rhombohedral HfZrCN [#160] by PBE => mean density of states in a window of roughly ±0.2 eV centred on E$_F$ 0.240 states/eV per atom, average Fermi velocity 8.559 10⁵ m/s
V$_2$AlC MAX phase by rVV10 => mean density of states in a window of roughly ±0.2 eV centred on E$_F$ 0.584 states/eV per atom
monoclinic Nb$_3$ZrCN$_3$ [#6], +2.4% biaxial strain in the (001) plane, other dimensions held by PBEsol => mean density of states in a window of roughly ±0.2 eV centred on E$_F$ 0.429 states/eV per atom, strain energy per atom 27.14 meV per atom, average of the two in-plane principal stresses (tension taken as positive) 16.05 GPa
tetragonal ZrSnSe$_4$ [#115] by PBE => mean density of states in a window of roughly ±0.2 eV centred on E$_F$ 0.206 states/eV per atom
NaZn2Ge2 [I4/mmm], on the lattice of SrZn2Ge2 by r2SCAN => mean density of states in a window of roughly ±0.2 eV centred on E$_F$ 0.226 states/eV per atom
WCo [P-6m2], on the lattice of WRu by PBEsol => mean density of states in a window of roughly ±0.2 eV centred on E$_F$ 1.033 states/eV per atom, average Fermi velocity 3.472 10⁵ m/s, spin polarization near the Fermi level -14.81 %, VRH shear modulus G 28.92 GPa, Hill-averaged Young's modulus 82.06 GPa, elastic stiffness coefficient c$_{11}$ 243.6 GPa
monoclinic AuAgSn$_3$ [#5], +2.4% shear strain between [001] and [010] by PBE => mean density of states in a window of roughly ±0.2 eV centred on E$_F$ 0.373 states/eV per atom
hexagonal MnP [#194], on the lattice of MnAs by PBEsol => mean density of states in a window of roughly ±0.2 eV centred on E$_F$ 0.716 states/eV per atom, average Fermi velocity 3.217 10⁵ m/s, spin polarization near the Fermi level -11.09 %, maximum local spin moment 2.637 Bohr magnetons; vs measured: unstrained MnP (Pnma): ordered moment 1.3 μB (for Mn)
rhombohedral In$_4$GaBi$_5$ [#160] by r2SCAN+SOC (remark: doubtful) => mean density of states in a window of roughly ±0.2 eV centred on E$_F$ 0.122 states/eV per atom
tetragonal TaGe$_2$ [#139], at 9 GPa by r2SCAN => mean density of states in a window of roughly ±0.2 eV centred on E$_F$ 0.432 states/eV per atom
monoclinic Fe$_3$Se$_4$ [#12], +1.6% biaxial strain in the (010) plane by PBEsol => mean density of states in a window of roughly ±0.2 eV centred on E$_F$ 0.860 states/eV per atom, spin polarization near the Fermi level -38.42 %, maximum local spin moment 1.646 Bohr magnetons; vs measured: unstrained Fe3Se4 (monoclinic Cr3S4 type, C2/m): ordered moment 2.27 μB (powder, for Fe, 4.2 K, neutron diffraction)
monoclinic TiPtTe$_4$ [#10], at 6 GPa by PBE => mean density of states in a window of roughly ±0.2 eV centred on E$_F$ 0.572 states/eV per atom, maximum local spin moment 0.000 Bohr magnetons
tetragonal Cu$_2$FeSnS$_4$ [#121], +3% uniaxial strain along [110] by LDA => mean density of states in a window of roughly ±0.2 eV centred on E$_F$ 0.449 states/eV per atom, spin polarization near the Fermi level -35.72 %, maximum local spin moment 2.801 Bohr magnetons, strain energy per atom 3.548 meV per atom, uniaxial stress (+ tensile, − compressive) 2.038 GPa
monoclinic PdNiGe$_2$ [#11], -2.25% uniaxial strain along [010], other dimensions held by LAK => mean density of states in a window of roughly ±0.2 eV centred on E$_F$ 0.319 states/eV per atom
Hf3VCN3 [I4mm] by LDA (remark: doubtful) => mean density of states in a window of roughly ±0.2 eV centred on E$_F$ 0.436 states/eV per atom
CoCu [I41/amd] by vdW-DF-cx => mean density of states in a window of roughly ±0.2 eV centred on E$_F$ 0.993 states/eV per atom, average Fermi velocity 2.848 10⁵ m/s, spin polarization near the Fermi level -66.81 %, maximum local spin moment 1.592 Bohr magnetons